DFT results

* Sc4As3S [Cmmm]: MS0 density of states within about 0.2 eV of the Fermi energy 0.219 states/eV per atom
* GaNiTa [P-6m2]: MACE-MPA-0 (machine-learned potential) volume 14.3 Å^3/atom
* BiSb3P4Te4 [P1]: r²SCAN+D3(BJ) hole effective mass (harmonic mean over directions) 0.444 mₑ
* LiCeGe [P63/mmc]: DFT (PBEsol) formation energy from the elements -0.52 eV atom⁻¹
* SnRh [P63/mmc]: PET-OMat-S (machine-learned potential) volume 19.6 Å^3/atom; vs lab value: SnRh (P213): volume = 16.92 Å³/atom (diffraction)
* ordered Sn0.5Ge1.5Pb3 [I-4m2]: DFT (r2SCAN) density 7.428 g cm⁻³, avg. NN distance rNN 2.807 angstrom, lattice parameter a 4.612 angstrom, cell length c 33.20 angstrom, mean distance between the lead site and the 4 closest atoms 2.870 angstrom
* SnGe5C2 [R3m], +1.5% biaxial strain in the (0001) plane: hybrid DFT (HSE06) density of states within about 0.2 eV of the Fermi energy 0.065 states/eV per atom, E(ε) − E(0) 5.097 meV atom⁻¹, mean biaxial stress (tension positive) 2.709 GPa
* Zn2BeSTe2 [P63mc]: PET-OMAD-S (machine-learned potential) stiffness matrix element C44 24.92 GPa, νH 0.281, longitudinal wave velocity of the polycrystalline aggregate 4.379 km s⁻¹, speed of sound (shear waves, polycrystal) 2.418 km s⁻¹, Debye temperature from elastic constants 281.8 K
* ZnMg2N2 [I4/mmm], +2% uniaxial strain along [100]: DFT (r2SCAN) E(ε) − E(0) 3.571 meV atom⁻¹, stress along the uniaxial loading direction (positive for tension) 4.857 GPa
* TiZr2S2Se4 [P-3m1]: MS0 (remark: doubtful: it includes the strain energy of another functional's geometry) formation energy from the elements -1.38 eV atom⁻¹
* PtTiY [P4/nmm]: AM05 volume 20.9 Å^3/atom
* CdMg2Te3 [Cmc21]: r²SCAN+D3(BJ)-ATM formation energy from the elements -0.87 eV atom⁻¹
* FeLiO3 [R-3]: BEEF-vdW formation energy from the elements -1.43 eV atom⁻¹
* ordered Cs0.5Na0.5MgBi [P4mm]: PET-OMat-S (machine-learned potential) volume 37.6 Å^3/atom
* LaPtGe2Si [I4mm]: DFT-LDA calculated Eg 0.00 eV
* CaPb2WO6 [C2/m]: DD-r²SCANH calculated Eg 3.55 eV